First-principles data

We ran AM05 on zinc-blende AlAs (biaxial ε_∥ = -1%, (001) plane) and found that its theoretical E_g is 1.32 eV. Experimentally, unstrained AlAs (zincblende, F-43m) has a band gap of 2.15 eV (298 K).
We ran HSE06+D3 on beta-PbO (space group Pbcm, orthorhombic) (under 0.5 GPa pressure) and found that its theoretical E_g is 3.02 eV. In the lab, PbO (Pbcm) at ambient pressure shows a band gap of 2.7 eV (at an unstated temperature).
When Sr2FeTaO6 (space group P4/mmm, tetragonal) (biaxial ε_∥ = +1%, (001) plane) is calculated with LAK, the theoretical E_g is 0.00 eV. Experiment gives Sr2FeTaO6 (alloy, Pnma) a band gap of 2.08 eV (nanostructure, diffuse reflectance).
We ran HSE03 on Ni4CuAl3 (space group Pmmm, orthorhombic) and found that its theoretical E_g is 0.00 eV.